DFT results

Q: What does MS0 give for Cs2GeBr4 (space group I4/mmm)?
A: The E_form is -1.46 eV/atom.

Task: estimate the PET-OMAD-S (machine-learned potential) result for tetragonal Ag3Zr2Hf (space group I4/mmm).
Answer: E_form -0.04 eV/atom

Q: What does hybrid DFT (HSE06) give for monoclinic Sn4Ga3AlS4 (space group Pm) (remark: doubtful: it includes the strain energy of another functional's geometry)?
A: The E_form is -0.37 eV/atom.

Task: estimate the vdW-DF2 result for trigonal Hg6Cd2S5Se3 (space group P3m1).
Answer: E_form -0.19 eV/atom

Task: estimate the rVV10 result for orthorhombic MoWNbTa (space group Imm2) (remark: doubtful: it includes the strain energy of another functional's geometry).
Answer: E_form -0.10 eV/atom

Q: What does hybrid DFT (HSE06) give for tetragonal AlAg4Mg3 (space group I4/mmm)?
A: The E_form is -0.21 eV/atom.

Task: estimate the DFT (r2SCAN) result for rhombohedral PbSi7C3Ge5 (space group R3m).
Answer: E_form 0.38 eV/atom

Task: estimate the AM05 result for Sr2BO3Br (space group P321).
Answer: E_form -2.67 eV/atom

Task: estimate the DFT (r2SCAN) result for tetragonal Ba2Ca2SbBiSe (space group I4mm).
Answer: E_form -1.49 eV/atom

When TaS2 (P63/mmc) is measured, the formation enthalpy is -354 kJ/mol (powder, Kubaschewski's thermochemical tables).
Task: estimate the rev-vdW-DF2 result for 2H-tantalum disulphide.
Answer: E_form -1.20 eV/atom

Task: estimate the r²SCAN+rVV10 result for orthorhombic Rh2Cu2WNb (space group Imm2) (remark: doubtful: it includes the strain energy of another functional's geometry).
Answer: E_form 0.05 eV/atom

Experiment gives Cr2Ta (phase not stated) a formation enthalpy of -27 kJ/mol.
Task: estimate the DFT (PBEsol) result for C14 Cr2Ta.
Answer: E_form -0.11 eV/atom

Q: What does rev-vdW-DF2 give for monoclinic Bi6Se4S2Te3 (space group Cm)?
A: The E_form is -0.31 eV/atom.

Task: estimate the DFT (r2SCAN) result for tetragonal RuMnCe2Si2 (space group P-4m2).
Answer: E_form -0.57 eV/atom

Task: estimate the DFT (LDA) result for orthorhombic ordered GeS0.25Se0.75 (space group Cmmm) (remark: doubtful: it includes the strain energy of another functional's geometry).
Answer: E_form -0.25 eV/atom

Task: estimate the PET-OMat-S (machine-learned potential) result for monoclinic In4AsP3S8Se8 (space group C2).
Answer: E_form -0.29 eV/atom